First-principles data

Within r²SCAN, lithium barium copper sulfide (LiBaCuS2) in I-4m2, #119 is found to have a formation energy of -1.50 eV/atom.

Cs2TlAsCl6 in Fm-3m, #225 was studied in r²SCAN, where its volume equals 33.2 Å³/atom.

Within PBE, Ba3BeO3Te in P6_3/mmc, #194 is found to have a volume of 26.0 Å³/atom.

Within r2SCAN+U, manganese scandium fluoride (MnScF6) in P4/m, #83 is found to have a density of 3.02 g/cm³ and an energy above competing phases of 42 meV/atom.

titanium sulfide (TiS2) in C2/m, #12 was studied in PBE, where its volume equals 19.7 Å³/atom. When TiS2 (P-3m1) is measured, the volume is 18.96 Å³/atom (diffraction).

Within r2SCAN+rVV10, calcium lutetium phosphide (Ca3Lu2P4) in C2/m, #12 is found to have a magnetic moment of 0.00 μB/atom.

YbHgF4 in I41/amd was studied in PBE, where its magnetic moment equals 0.08 μB/atom.

SnSi7 in I-42m was studied in PBE, where its formation energy equals 0.06 eV/atom.

half-Heusler ThPtSn was studied in r2SCAN+rVV10, where its bulk modulus equals 121 GPa.

thallium bismuth fluoride (TlBiF4) in P-1, #2 was studied in r²SCAN, where its density equals 8.31 g/cm³, its energy above competing phases equals 10 meV/atom and its cohesive energy equals 3.70 eV/atom.

Within r²SCAN, Mg3BN3 in P-6m2, #187 is found to have a density of 2.41 g/cm³, an energy above competing phases of 19 meV/atom and a cohesive energy of 4.70 eV/atom. Experimentally, Mg3BN3 (hexagonal, Mg3BN3(I), low-pressure phase, P63/mmc) has a density of 2.4 g/cm³ (calculated from lattice parameters).

yttrium manganese oxide (Y2Mn6O9) in C2/m, #12 was studied in r²SCAN, where its largest atomic moment equals 4.10 μB, its magnetisation equals 0.00 T and its lead of parallel spins over the best other order equals -97 meV per magnetic atom.